| Crystal | Space group | Case | Method | Calculated minimum vertical band gap [eV] | measured |
|---|---|---|---|---|---|
| SrCu2SiS4 | I-42m | (100) surface, 12.3 Å film | HSE03 | 2.398 | bulk SrCu2SiS4 (P31): smallest direct gap = 3.4 eV (powder, diffuse reflectance) |
| Na2LiCoH6 | - | (110)-oriented film, with a thickness of about 7 Å | N12-SX | 4.120 | - |